First-principles data

Calculations on a B-on-S substitution (B_{S}) in Ti2InS [R3m] (1 in 7) with MS0 yield a density of states within about 0.4 eV of the Fermi level of 0.645 states/eV per atom.
With r2SCAN+rVV10, we obtain for a neutral W vacancy (V_{W}) in NbW2Mo3 [Cmmm] (36-atom cell, from the pure elements) a formation energy of 4.1 eV.
With GGA-PBEsol, we obtain for an In-on-Si substitution (In_{Si}) (site 2 of 2) in alpha-Si3N4 (1 in 12) (remark: doubtful: the moment doesn't fit the electron count, so bands are partly filled on this k-mesh) a calculated widest gap near the Fermi level of 3.991 eV and a calculated gap between filled and empty levels of 0.000 eV. In experiments on undoped Si3N4 (P31c), the optical gap is 5.6 eV (powder, diffuse reflectance edge).
Calculations on the (100) YRh2B2C surface [I4/mmm] (9.4 Å film) with HISS+SOC yield a work function of 4.2 eV.
With r2SCAN+SOC, we obtain for a S-on-As substitution (S_{As}) (site 1 of 2) in In5N2As3 [Imm2] (1 in 9) a density of states within about 0.4 eV of the Fermi level of 0.116 states/eV per atom.
With r2SCAN+rVV10, we obtain for a Sn-on-Si substitution (Sn_{Si}) in Ir2Ni4GaSi [P-4m2] (1 in 4) a density of states within about 0.4 eV of the Fermi level of 0.738 states/eV per atom, a spin polarisation near the Fermi level of -49.23 %, a net spin moment of the cell of 10.36 μB and a largest spin moment on one atom of 0.791 μB.
Calculations on a Fe-on-Zn substitution (Fe_{Zn}) (site 2 of 3) in HgZn3Se2Te2 [R3m] (1 in 12) with r2SCAN+rVV10 yield a largest spin moment on one atom of 3.389 μB.
With SG4, we obtain for Y4Ni6TlInGe8 [I-42m] (remark: doubtful: it includes the strain energy of another functional's geometry) an energy of mixing from Y2Ni3TlGe4 and Y2Ni3InGe4 in the P-4m2 structure of 0.209 meV/atom.